DFT results

[DFT-LDA] BaGeCl4 (P4/nmm): hole effective mass mh* harmonically averaged over directions = 7.750 m_e
[DFT (PBEsol)] cubic KTaO3 (Pm-3m), -3% uniaxial strain along [111] (remark: doubtful): hole effective mass mh* harmonically averaged over directions = 1.504 m_e
[LAK] trigonal CdHg5Te6 (P31m): volume per atom = 38 Å³/atom
[PW91] trigonal Ga4N2PAs (P3m1), +2.25% uniaxial strain along [0001], other dimensions held: DOS near EF (about ±0.2 eV) = 0.087 states/eV per atom
[WC] orthorhombic GaAlNAs (Pmm2), on the lattice of GaAlNP: DOS near EF (about ±0.2 eV) = 0.143 states/eV per atom
[MACE-MPA-0 (machine-learned potential)] L12 LaSn3 (Pm-3m): longitudinal wave speed cL in a polycrystal = 3.319 km s⁻¹, vt (polycrystal) = 1.746 km s⁻¹, elastic-constant Debye temperature TD = 192.3 K [measured: Debye temperature = 205 K (calorimetric, experimental value quoted from Bucher et al.)]
[HSE06 hybrid DFT] monoclinic ordered Zr0.75Hf0.25O2 (C2/c) (remark: doubtful: it includes the strain energy of another functional's geometry): configurational energy (P-4m2 ordering taken as zero) = -0.347 meV/atom
[DFT (PBE)] YIn2N3 (Immm): E_form = -0.5 eV atom⁻¹